First-principles data

formula & symmetry & case & method & remark & result & experiment \\
\hline
L12 LaPd$_{3}$ & - & -1.2% (001) biaxial strain & GGA-PBEsol & - & atomic volume 17.7 Å³/atom & unstrained LaPd3 (Pm-3m): volume 18.89 Å³/atom (diffraction) \\
zinc-blende BeTe & - & external pressure of 6 GPa & GW (G₀W₀@LDA) & - & calculated bandgap energy 2.53 eV & BeTe (F-43m) at ambient pressure: band gap 2.8 eV \\
ZrS & No. 129 & +2.25% [100]/[001] shear strain & GGA-PBE & doubtful: the cells may differ in a second way, such as a distortion that only some of them made, so their differences needn't come from the stated change & density of states N(E) averaged over approximately E$_{F}$ ± 0.2 eV 0.578 states/eV per atom; average Fermi velocity 4.414 10⁵ m/s; E$_{strained}$ − E$_{unstrained}$ -1.559 meV/atom; σ$_{shear}$ 0.109 GPa & - \\
CaZn$_{3}$O$_{4}$ & No. 215 & - & GGA-PBEsol & - & effective mass of electrons 0.25 m0 & - \\
diamond cubic Sn & - & ε$_{biax}$ = +2.4% in the (111) plane, all other strains zero & GFN1-xTB (tight binding) & - & E$_{strained}$ − E$_{unstrained}$ 16.19 meV/atom; mean biaxial stress (tension positive) 3.001 GPa & - \\
ZrTiSi & No. 160 & - & GGA-PBEsol & - & atomic volume 19.0 Å³/atom & - \\
CaC$_{6}$ & No. 221 & in the unit cell of CaB$_{6}$ & DFT-LDA & - & calculated bandgap energy 0.00 eV & unstrained CaC6 (R-3m): band gap 0 eV (a metal, no gap) \\
MgLa & Pm-3m & on the lattice of MgY & GGA-PBEsol & doubtful & total EPC strength λ 0.564; conduction-electron mean free path at 300 K 3.995 nm & - \\
LiF & Fm-3m & at 5 GPa & GGA-PBEsol & - & a 3.925 angstrom; theoretical density 2.850 g/cc; mean nearest-neighbour distance 1.962 angstrom; minimum distance from F to its nearest neighbors 1.962 angstrom; maximum distance from F to its first-shell neighbors 1.962 angstrom; ΔV/V -5.763 % & LiF (Fm-3m) at ambient pressure: a = 4.028 Å (single crystal, from 2d of (200)); LiF (cubic, Fm-3m) at ambient pressure: density 2.64 g/cm³ (298 K) \\
CdZnS$_{2}$ & No. 156 & - & GGA-PBEsol & - & atomic volume 21.9 Å³/atom & - \\
LiMgPdSn & No. 216 & - & PET-OMAD-S (machine-learned potential) & - & compression modulus 77 GPa & - \\
CaBe$_{2}$P$_{2}$ & No. 164 & - & GGA-PBEsol & - & softest optical mode frequency at q = 0 (negative if unstable) 139.7 cm-1; isotropic average of the lattice thermal conductivity tensor at 300 K 23.90 W/m-K; in-plane (⊥ c) lattice thermal conductivity at 300 K 27.60 W/m-K; c-axis lattice thermal conductivity at 300 K 16.51 W/m-K; average lattice thermal conductivity of the isotopically pure crystal at 300 K 24.59 W/m-K & - \\
MoP & P-6m2 & at 8 GPa & GGA-PBEsol & - & Debye temperature from elastic constants 627.1 K & MoP (hexagonal WC-type, P-6m2) at ambient pressure: Debye temperature 573 K (single crystal, calorimetric, specific heat) \\
wurtzite BN & - & +1% (10$\bar{1}$0) biaxial strain & PET-OMat-S (machine-learned potential) & - & E$_{strained}$ − E$_{unstrained}$ 3.539 meV/atom; mean biaxial stress (tension positive) 9.295 GPa & - \\
GaBPSb & No. 156 & ε$_{biax}$ = +3% in the (0001) plane, all other strains zero & GGA-PBEsol & - & calculated bandgap energy 0.41 eV & - \\
Ba$_{2}$N & No. 166 & +1.2% (0001) biaxial strain & r²SCAN & - & atomic volume 36.3 Å³/atom & unstrained Ba2N (R-3m): volume 35.03 Å³/atom (293 K, diffraction) \\
rock-salt AgBr & - & external pressure of 2 GPa & GGA-PBEsol & - & a 5.609 angstrom; theoretical density 7.069 g/cc; mean nearest-neighbour distance 2.804 angstrom; minimum distance from Br to its nearest neighbors 2.804 angstrom; maximum distance from Br to its first-shell neighbors 2.804 angstrom; ΔV/V -3.361 % & AgBr (rock salt, Fm-3m) at ambient pressure: a = 5.755 Å (298 K), density 6.476 g/cm³ (single crystal, 300 K, X-ray) \\
B33 ZrNi & Cmcm & - & GGA-PBE & - & density of states N(E) averaged over approximately E$_{F}$ ± 0.2 eV 0.680 states/eV per atom; average Fermi velocity 3.151 10⁵ m/s & - \\
LiBGeO$_{4}$ & No. 82 & - & HSE06@PBE & - & calculated bandgap energy 6.68 eV & - \\
rock-salt BaS & Fm-3m & -1.6% biaxial strain in the (110) plane & GW (G₀W₀@PBE) & - & calculated min. direct gap 3.423 eV & unstrained BaS (NaCl type, Fm-3m): smallest direct gap 3.94 eV (single crystal, 2 K, direct gap at X point) \\
antifluorite Rb2Se & Fm-3m & - & PET-OMat-S (machine-learned potential) & - & atomic volume 44.7 Å³/atom & volume 42.97 Å³/atom (diffraction) \\
L10 PdZn & No. 123 & - & LDA (VWN) & - & density of states N(E) averaged over approximately E$_{F}$ ± 0.2 eV 0.212 states/eV per atom; average Fermi velocity 10.86 10⁵ m/s & - \\
rutile-type SiO$_{2}$ & - & - & revPBE & - & calculated min. direct gap 4.702 eV & optical gap 8.75 eV (single crystal, 290 K, optical absorption threshold) \\
hexagonal diamond Si & No. 194 & +1.5% [1$\bar{1}$00]/[11$\bar{2}$0] shear strain & GFN1-xTB (tight binding) & without LO-TO splitting & highest-frequency Γ mode without LO–TO splitting 441 cm-1 & unstrained Si (4-layer polytype, P63/mmc): highest zone-centre phonon 516 cm⁻¹ (powder, Raman at room temperature) \\